{"compound": "rhombohedral Mg3S3Sn2Te2", "space_group": "R3m, #160", "method": "PET-OMAD-S (machine-learned potential)", "G_H [GPa]": 27.03, "Hill-averaged Young's modulus [GPa]": 69.55, "Poisson's ratio ν_H in the Hill approximation": 0.287, "polycrystalline longitudinal sound velocity [km/s]": 4.352, "shear sound speed (polycrystalline) [km/s]": 2.380, "Debye temperature derived from elastic moduli [K]": 277.7}
{"compound": "hexagonal Al6CuSb2", "space_group": "P-62m, #189", "method": "PET-OMat-S (machine-learned potential)", "remark": "without LO-TO splitting", "maximum zone-center phonon frequency (no LO-TO splitting) [cm^-1]": 284}
{"compound": "tetragonal MnPt7", "space_group": "I4/mmm, #139", "system": "+0.75% uniaxial strain along [001]", "method": "DFT (PBEsol)", "near-Fermi-level density of states (DOS, window half-width ≈ 0.4 eV) [states/eV per atom]": 1.133, "highest spin magnetic moment among all atomic sites [μ_B]": 3.830}
{"compound": "CdInAsS", "space_group": "R3m", "method": "PET-MAD-S 1.6 (machine-learned potential)", "frequency of the lowest Γ-point optical mode (negative values denote imaginary frequencies) [cm^-1]": 40.46}
{"compound": "orthorhombic Pb2S3TeZn2", "space_group": "Amm2, #38", "method": "DFT (r2SCAN)", "calculated E_gap [eV]": 0.57}
{"compound": "trigonal CsF6KRh", "space_group": "P3m1, #156", "system": "+1.5% shear strain between [0001] and [1-100]", "method": "hybrid DFT (HSE06)", "calculated E_gap [eV]": 2.25}
{"compound": "UPt", "space_group": "Cmcm", "system": "+3.6% biaxial strain in the (001) plane, other dimensions held", "method": "DFT (PBEsol)", "remark": "doubtful: a label or description may not fit the structure that was computed", "avg. NN distance r_NN [Å]": 2.705, "distance from uranium to the closest atom in its first coordination shell [Å]": 2.705, "maximum first-shell U–neighbour separation r_max [Å]": 3.079}
{"compound": "1T-hafnium(IV) selenide", "system": "-1.5% uniaxial strain along [0001]", "method": "HSE06+D3", "calculated lowest direct bandgap [eV]": 2.237, "directionally averaged hole effective mass (harmonic mean) [mₑ]": 0.260, "strain energy per atom [meV/atom]": 0.592, "uniaxial stress (tension positive) [GPa]": -0.409, "measured": "unstrained HfSe2 (1T, P-3m1): smallest direct gap 2.02 eV (reflectivity)"}